Simulation summary

According to PBEsol, Ti2Si3 [P6_3/mmc, hexagonal] has a density of states within about 0.2 eV of the Fermi energy of 0.468 states/eV per atom, an arithmetic mean of the Voigt and Reuss shear moduli of 54.50 GPa, a Young's modulus (Voigt–Reuss–Hill average) of 142.1 GPa, a single-crystal elastic constant C11 of 141.9 GPa, a single-crystal elastic constant C12 of 86.05 GPa and a single-crystal elastic constant C13 of 115.8 GPa.
At the HSE06 level, L10 PtCo [P4/mmm, tetragonal] (+1.2% uniaxial strain along [110]) shows a density of states within about 0.2 eV of the Fermi energy of 0.390 states/eV per atom, a DOS spin polarization near EF of -44.70 % and a largest atomic spin magnetic moment of 2.363 μB. Experimentally, PtCo (P4/mmm) has an ordered moment of 1.7 μB (for Co, on a powder).
According to HSE06, CrMgBr6 [R-3, rhombohedral] has a density of states within about 0.2 eV of the Fermi energy of 0.430 states/eV per atom, a DOS spin polarization near EF of 98.26 %, a single-crystal elastic constant C11 of 44.64 GPa, a single-crystal elastic constant C12 of 18.87 GPa, a single-crystal elastic constant C13 of 18.90 GPa and a single-crystal elastic constant C33 of 56.38 GPa.
At the HSE06 level, IrCa3C4 [C2/m, monoclinic] shows a density of states within about 0.2 eV of the Fermi energy of 0.174 states/eV per atom, an arithmetic mean of the Voigt and Reuss shear moduli of 32.27 GPa, a Young's modulus (Voigt–Reuss–Hill average) of 84.02 GPa, a ν (Hill average) of 0.302, a longitudinal sound velocity vl (polycrystalline) of 4.961 km/s and a S-wave velocity of the polycrystalline material of 2.644 km/s.
According to rMS-RPBEl, Ti4Mg3 [P6/mmm] has a density of states within about 0.2 eV of the Fermi energy of 1.566 states/eV per atom.
According to HISS, InPb [P4/mmm] (on the lattice of InSn) has a density of states within about 0.2 eV of the Fermi energy of 0.410 states/eV per atom and a ⟨vF⟩ of 13.01 10⁵ m/s.
At the WC level, Pd3Se2 [R32, rhombohedral] shows a density of states within about 0.2 eV of the Fermi energy of 0.395 states/eV per atom.
At the LDA level, ZnPt2Y2 [Immm, orthorhombic] shows a density of states within about 0.2 eV of the Fermi energy of 0.679 states/eV per atom.
According to HSE06, In5Au2Sr [C2/m, monoclinic] has a density of states within about 0.2 eV of the Fermi energy of 0.295 states/eV per atom.
According to TM, TaSn [P213] has a density of states within about 0.2 eV of the Fermi energy of 0.361 states/eV per atom.
According to LDA, Ta3W2Mo [P3m1] has a density of states within about 0.2 eV of the Fermi energy of 0.699 states/eV per atom.
At the HSE06 level, Ni3FeB2 [Fmm2, orthorhombic] (remark: not the ground state) shows a density of states within about 0.2 eV of the Fermi energy of 0.309 states/eV per atom, a DOS spin polarization near EF of -40.49 % and a largest atomic spin magnetic moment of 3.111 μB.
According to r2SCAN+rVV10, WSTe [P-3m1] (on the lattice of HfSTe) has a density of states within about 0.2 eV of the Fermi energy of 0.493 states/eV per atom.
According to WC, Mo2TaTiO6 [R3, rhombohedral] (on the lattice of TiVMo2O6) has a density of states within about 0.2 eV of the Fermi energy of 0.687 states/eV per atom.
According to PBEsol, ordered PbGe0.2Sn0.8 [I-4m2, tetragonal] (at 4 GPa) has a density of states within about 0.2 eV of the Fermi energy of 0.181 states/eV per atom.
According to BEEF-vdW, GaPtSc [P6_3/mmc, hexagonal] has a density of states within about 0.2 eV of the Fermi energy of 0.431 states/eV per atom.